hexagonal ZnSnSSe [P63mc] was studied in r2SCAN+rVV10 (remark: doubtful: two programs disagree under rev-vdW-DF2), where its unit-cell parameter c equals 15.67 angstrom.
rhombohedral Cd2InSbO6 [R3] was studied in DFT (r2SCAN) (remark: doubtful: two programs disagree under PBEsol), where its unit-cell parameter c equals 14.11 angstrom.
rhombohedral GaAl3BP5 [R3m] (+1% biaxial strain in the (10-10) plane) was studied in DFT (r2SCAN), where its unit-cell parameter c equals 46.75 angstrom, its D_calc equals 2.764 g/cm3, its mean nearest-neighbour distance equals 2.249 angstrom, its distance from boron to the closest atom in its first coordination shell equals 1.981 angstrom, its first-shell B bond distance (max.) equals 1.981 angstrom and its strain component in the direction normal to (10-10) equals -0.634 %.
Within DFT (PBEsol), hexagonal iron palladium sulfide FePdS2 [P-6m2] (at 16 GPa) (remark: doubtful) is found to have a unit-cell parameter c of 7.192 angstrom and a mean nearest-neighbour distance of 2.185 angstrom.
Experimentally, unstrained Bi2Se3 (tetradymite, R-3m) has a density of 7.51 g/cm³. Within DFT (r2SCAN), trigonal dibismuth triselenide [P31c] (-1% biaxial strain in the (10-10) plane) is found to have a unit-cell parameter c of 7.395 angstrom, a D_calc of 7.142 g/cm3, a mean nearest-neighbour distance of 2.702 angstrom, a distance from selenium to the closest atom in its first coordination shell of 2.673 angstrom, a first-shell Se bond distance (max.) of 3.097 angstrom and a strain component in the direction normal to (10-10) of 0.768 %.
Li2Ti7Nb6O30 [P3] (-1.5% uniaxial strain along [1-100]) was studied in hybrid DFT (HSE06), where its unit-cell parameter c equals 23.33 angstrom, its D_calc equals 4.381 g/cm3, its mean nearest-neighbour distance equals 1.858 angstrom, its distance from lithium to the closest atom in its first coordination shell equals 1.904 angstrom, its first-shell Li bond distance (max.) equals 2.036 angstrom and its mean ε_trans equals 0.407 %.
When unstrained RbErS2 (R-3m) is measured, a = 4.026, c = 22.802 Å. rhombohedral rubidium erbium sulfide RbErS2 [R-3m] (+2% uniaxial strain along [1-100]) was studied in DFT (PBEsol), where its unit-cell parameter c equals 22.48 angstrom, its D_calc equals 4.979 g/cm3, its mean nearest-neighbour distance equals 2.867 angstrom, its distance from rubidium to the closest atom in its first coordination shell equals 3.284 angstrom, its first-shell Rb bond distance (max.) equals 3.294 angstrom and its mean ε_trans equals -0.624 %.
monoclinic Ag-In compound Ag3In4 [C2/m] was studied in DFT (PBEsol) (remark: doubtful), where its unit-cell parameter c equals 9.764 angstrom.
tetragonal vanadium nickel silicide VNi6Si [P4/mmm] (+1.6% uniaxial strain along [100]) was studied in DFT (r2SCAN), where its unit-cell parameter c equals 6.915 angstrom, its D_calc equals 8.358 g/cm3, its mean nearest-neighbour distance equals 2.451 angstrom, its distance from silicon to the closest atom in its first coordination shell equals 2.445 angstrom, its first-shell Si bond distance (max.) equals 2.489 angstrom and its mean ε_trans equals -0.545 %.
Within DFT (r2SCAN), rhombohedral Ti-Nb-W-Al compound TiNb3W3Al [R3] (+0.75% uniaxial strain along [11-20]) is found to have a unit-cell parameter c of 8.814 angstrom, a D_calc of 11.27 g/cm3, a mean nearest-neighbour distance of 2.617 angstrom, a distance from titanium to the closest atom in its first coordination shell of 2.837 angstrom, a first-shell Ti bond distance (max.) of 2.874 angstrom and a mean ε_trans of -0.220 %.
Within DFT (r2SCAN), tetragonal Ta-Mo compound Ta4Mo3 [I4/mmm] (-2% uniaxial strain along [100]) is found to have a unit-cell parameter c of 22.80 angstrom, a D_calc of 14.32 g/cm3, a mean nearest-neighbour distance of 2.769 angstrom, a distance from molybdenum to the closest atom in its first coordination shell of 2.758 angstrom, a first-shell Mo bond distance (max.) of 2.794 angstrom and a mean ε_trans of 0.669 %.
When unstrained MnCoGe (P63/mmc) is measured, a = 4.067, c = 5.284 Å (neutron diffraction). Within DFT (PBEsol), MnCoGe [P63/mmc] (-2.25% uniaxial strain along [11-20]) is found to have a unit-cell parameter c of 5.035 angstrom, a D_calc of 8.886 g/cm3, a mean nearest-neighbour distance of 2.372 angstrom, a distance from cobalt to the closest atom in its first coordination shell of 2.299 angstrom, a first-shell Co bond distance (max.) of 2.665 angstrom and a mean ε_trans of 0.724 %.